First-principles data

1. Ca₂N₄SeSr₆ (R3m, no. 160): PET-MAD-S 1.6 (machine-learned potential) mean atomic volume 26.6 Å^3/atom
2. CdMnSe₂ (Pmm2, no. 25): HSE06 (remark: not the ground state) crystal density 4.893 g/cm³, ⟨dNN⟩ 2.603 Å, cell length a 4.282 Å, length of lattice vector b 4.282 Å, cell parameter along the c axis 18.06 Å, mean distance d_avg of the 4 nearest atoms from the Se site 2.618 Å
3. Cs₂GaScTe₄ (C2, no. 5): PBEsol computed smallest direct gap 1.855 eV
4. chalcopyrite CuAlS2 (I-42d), +1.5% biaxial strain in the (110) plane: HSE06 cell length a 5.352 Å, cell parameter along the c axis 10.63 Å, crystal density 3.374 g/cm³, ⟨dNN⟩ 2.288 Å, shortest Al nearest-neighbour distance 2.269 Å, longest center-to-vertex distance in the Al coordination polyhedron 2.278 Å; vs experimental value: unstrained CuAlS2 (I-42d): a = 5.31, c = 10.42 Å (experimental value quoted from Hahn et al.); unstrained CuAlS2 (chalcopyrite, I-42d): density 3.47 g/cm³
5. ordered Hf₀.₅Ti₁.₅SiC₃ (P3m1, no. 156): r2SCAN average electron effective mass 0.74 m_0
6. LiSScSe (Cc, no. 9): PET-OMat-S (machine-learned potential) heat of formation -1.52 eV atom⁻¹
7. Y2Sc2GaN5 (Immm): CAM-B3LYP computed smallest direct gap 5.264 eV
8. AsCaLi (P4/nmm, no. 129): SevenNet-l3i5 (machine-learned potential) (remark: doubtful: it relaxed to a cell whose proportions differ from the given one's by over 8%; without LO-TO splitting) highest Γ-point phonon frequency 343 cm^-1
9. ordered Nb₂In₀.₅Ga₀.₅ (C2/m, no. 12): HSE06 (remark: without LO-TO splitting) highest Γ-point phonon frequency 223 cm^-1
10. Cu₂Ti (Cmcm, no. 63): HSE06 mean atomic volume 13.3 Å^3/atom
11. Cd2Mg3ZnSe6 (P1): HSE06 heat of formation -1.10 eV atom⁻¹
12. ordered GeS₀.₅Se₁.₅ (Cm, no. 8): PBEsol+D3(BJ) average electron effective mass 0.37 m_0
13. hexagonal rhodium monoboride: sX-LDA DOS near EF (about ±0.2 eV) 0.103 states/eV per atom
14. AlGa₂Ni₂ (P-3m1, no. 164), (0001) plane strained biaxially by +0.5%: optB86b-vdW mean atomic volume 13.8 Å^3/atom
15. AgBa₂CuO₃ (Cm, no. 8): HSE06 (remark: doubtful: it includes the strain energy of another functional's geometry) ΔE_mix vs. C2/m Ba₂Cu₂O₃ and C2/m Ba₂Ag₂O₃ 7.211 meV/atom
16. Ti2CuPd5 (I4/mmm), -2.4% biaxial strain in the (001) plane: r2SCAN mean atomic volume 14.2 Å^3/atom